Simulation summary

* NaMoSe<sub>3</sub> (sodium molybdenum selenide) [Pm-3m]: PET-MAD-S 1.6 (machine-learned potential) (remark: without LO-TO splitting) highest optical phonon frequency at Γ 193 cm^-1
* Ta<sub>5</sub>Ti<sub>2</sub>C<sub>6</sub>Si [R3m], lattice parameters set to Ta<sub>5</sub>V<sub>2</sub>C<sub>6</sub>Si values: DFT (r2SCAN) electronic density of states near the Fermi level (within about 0.4 eV) 0.381 states/eV per atom
* Sr<sub>2</sub>OsGeO<sub>6</sub> [Fm-3m]: MACE-MPA-0 (machine-learned potential) (remark: without LO-TO splitting) highest optical phonon frequency at Γ 741 cm^-1
* HfNb2TiO8 [Cmm2], -1.5% uniaxial strain along [001]: LAK (remark: doubtful: the run may have ended in a false, metastable or unconverged electronic or spin state) total magnetic moment per atom 0.01 μB/atom
* intermetallic TaRuCoAl [P4mm]: DFT-PBEsol electronic density of states near the Fermi level (within about 0.2 eV) 0.564 states/eV per atom, average band velocity magnitude at E<sub>F</sub> 2.939 10⁵ m/s, G<sub>H</sub> 95.51 GPa, aggregate Young's modulus Y (VRH) 251.0 GPa, elastic stiffness coefficient c<sub>11</sub> 328.3 GPa, elastic stiffness coefficient c<sub>12</sub> 188.5 GPa
* Ti8Mo4CN3 [P-3m1], at 16 GPa: MACE-MPA-0 (machine-learned potential) mean atomic volume 12.3 Å³ per atom
* BaSr<sub>2</sub>Sn<sub>3</sub>O<sub>9</sub> (barium strontium tin oxide) [P4/mmm]: DFT-PBE (remark: doubtful) reciprocal of the direction-averaged inverse hole effective mass 1.091 m_e
* B4PAs2Sb [R3m]: GFN1-xTB (tight binding) mean atomic volume 13.6 Å³ per atom
* Cu<sub>3</sub>TaAs<sub>2</sub>I<sub>2</sub> [Cmm2], +1.5% biaxial strain parallel to (010): DFT-PBEsol reciprocal of the direction-averaged inverse hole effective mass 0.418 m_e, strain energy per atom 2.358 meV atom⁻¹, average in-plane stress (σ<sub>xx</sub> + σ<sub>yy</sub>)/2 (tensile > 0) 1.090 GPa
* hcp Ti: DFT (LDA) electronic density of states near the Fermi level (within about 0.2 eV) 1.045 states/eV per atom
* α-SnO, +1.5% biaxial strain parallel to (001), zero out-of-plane strain: PBE+D3(BJ) computed min. direct gap 1.896 eV; vs expt.: unstrained SnO (P4/nmm): smallest direct gap = 2.27 eV
* GeAs2CS5 [P3m1]: DFT (LDA) computed band gap 0.00 eV
* HfZrTi<sub>2</sub>N<sub>4</sub> (hafnium zirconium titanium nitride) [Cmme]: MACE-MPA-0 (machine-learned potential) transverse wave speed c<sub>T</sub> in a polycrystalline solid 4.025 km s⁻¹, Debye temperature from elastic constants 603.0 K
* TiN (titanium nitride) [Fm-3m], lattice parameters set to ZrN values: DFT-PBE electronic density of states near the Fermi level (within about 0.2 eV) 0.601 states/eV per atom, average band velocity magnitude at E<sub>F</sub> 5.361 10⁵ m/s, G<sub>H</sub> 80.63 GPa, aggregate Young's modulus Y (VRH) 185.2 GPa, elastic stiffness coefficient c<sub>11</sub> 145.3 GPa, elastic stiffness coefficient c<sub>12</sub> 58.99 GPa; vs expt.: unstrained TiN (NaCl type, Fm-3m): Young's modulus = 390 GPa; unstrained TiN (cubic, Fm-3m): shear modulus = 192 GPa
* intermetallic La<sub>2</sub>Mg<sub>17</sub> [R-3m]: DFT-PBEsol (remark: without LO-TO splitting) highest optical phonon frequency at Γ 323 cm^-1
* intermetallic Pt<sub>3</sub>Fe [Cmmm], +1.5% biaxial strain parallel to (001): DFT-PBEsol electronic density of states near the Fermi level (within about 0.2 eV) 1.021 states/eV per atom, spin polarisation near the Fermi level -33.87 %, maximum site-projected spin moment 3.113 μ_B, strain energy per atom 8.806 meV atom⁻¹, average in-plane stress (σ<sub>xx</sub> + σ<sub>yy</sub>)/2 (tensile > 0) 6.585 GPa; vs expt.: unstrained Pt3Fe (Pm-3m): ordered moment = 3.3 μB (for Fe, neutron diffraction)
* BaSr<sub>2</sub>Ti<sub>3</sub>O<sub>9</sub> (barium strontium titanium oxide) [P4/mmm], -1.6% biaxial strain parallel to (001): rigid-ion Morse (force field) strain energy per atom 4.941 meV atom⁻¹, average in-plane stress (σ<sub>xx</sub> + σ<sub>yy</sub>)/2 (tensile > 0) -4.136 GPa
* Ti<sub>3</sub>HfCN<sub>3</sub> [R3m]: GFN1-xTB (tight binding) lowest Γ-point phonon frequency excluding acoustic modes (imaginary reported as negative) 96.34 cm^-1
* ReNb<sub>3</sub>S<sub>4</sub>Se<sub>4</sub> [P3m1]: DFT-PBE (remark: doubtful: it includes the strain energy of another functional's geometry) enthalpy of formation -0.75 eV/atom
* MgZnO<sub>2</sub> (magnesium zinc oxide) [P4/mmm]: DFT-PBE (remark: without LO-TO splitting) highest optical phonon frequency at Γ 482 cm^-1
* LiScSe<sub>2</sub> (lithium scandium selenide) [Imma]: DFT (r2SCAN) mass per unit volume 4.254 g/cm³, average nearest-neighbor distance 2.694 Å, unit-cell parameter a 5.420 Å, b-axis lattice constant 5.427 Å, lattice parameter c 11.14 Å, average nearest-neighbor distance at the 4-coordinate Sc site 2.700 Å
* GeSi<sub>2</sub>O<sub>6</sub> [C2], +0.8% biaxial strain parallel to (001): rigid-ion Morse (force field) mean atomic volume 14.0 Å³ per atom
* intermetallic Al<sub>3</sub>In [Pm-3m]: DFT (r2SCAN) (remark: without LO-TO splitting) highest optical phonon frequency at Γ 260 cm^-1
* CoMnAs2 [Pmn21], at 16 GPa: DFT-PBEsol total magnetic moment per atom 0.20 μB/atom